Simulation summary

formula & symmetry & system & functional & result & experimental value \\
\hline
TiNbC & R3m & - & PBEsol & second-order elastic constant C13 115.6 GPa; second-order elastic constant C33 273.2 GPa; second-order elastic constant C44 10.78 GPa; polarization-averaged intraband plasma energy 4.460 eV; basal-plane Drude plasma energy ħω_p 4.286 eV; c-axis Drude plasma frequency 4.789 eV & - \\
fcc Ca & Fm-3m & (111)-plane biaxial strain: -1% & MEAM (force field) & strain energy 0.989 meV per atom; mean biaxial stress (tension positive) -0.373 GPa & - \\
C & R-3m & -3% biaxial strain in the (0001) plane & LDA & volume 8 Å^3/atom & unstrained C (Fd-3m): volume 5.67 Å³/atom (diffraction) \\
Ag & - & P = 10 GPa & PBEsol & electron-phonon coupling parameter 0.100; mean free path of electrons at 300 K 63.51 nm & Ag (Fm-3m) at ambient pressure: electron–phonon coupling constant 0.1 (empirical, from tunnelling, Tc and specific heat) \\
lutetium lead carbide Lu3PbC & Pm-3m & at the lattice parameters of Sc3PbC & SCAN & D(E) averaged from about 0.2 eV below to about 0.2 eV above EF 0.325 states/eV per atom & - \\
Ge2Si & Fm-3m & - & PBE & D(E) averaged from about 0.2 eV below to about 0.2 eV above EF 0.525 states/eV per atom; avg. Fermi velocity vF 11.10 10⁵ m/s & - \\
gallium aluminum nitride Ga2AlN3 & P3m1 & - & B3LYP & calculated minimum direct band gap 4.110 eV & Ga2AlN3 (alloy, P63mc): band gap 4.09 eV (film, photoluminescence peak) \\
chalcopyrite AgAlSe2 & - & - & HSE06@PBE & calculated electronic band gap 2.2 eV & band gap 2.55 eV \\